| Compound | Symmetry | Case | Functional | Volume [Å³ per atom] | measured |
|---|---|---|---|---|---|
| ordered In0.5Ga0.5P0.25Sb0.75 | Cm | at 3 GPa | hybrid DFT (HSE06) | 28.0 | - |
| ordered BeSn0.5Si0.5As2 | I-4 | -1.6% biaxial strain in the (110) plane | HISS | 19.7 | - |
| platinum(II) sulfide | P4_2/mmc | - | DFT (r2SCAN) | 18.7 | volume 18.36 Å³/atom (diffraction) |
| TbRu2B2 (terbium ruthenium boride) | I4/mmm | -1.5% uniaxial strain along [110] | HSEsol | 14.3 | - |
| intermetallic HfNi4 | I4/m | - | DFT (PBEsol) | 12.2 | - |
| intermetallic V2Ta | P-3m1 | - | DFT (r2SCAN) | 15.0 | V2Ta (Fd-3m): volume 15.29 Å³/atom (diffraction) |
| Ba2ZnAsP | Ima2 | - | WC | 28.8 | - |
| In3Ga3SSe5 | Cm | - | rVV10 | 27.7 | - |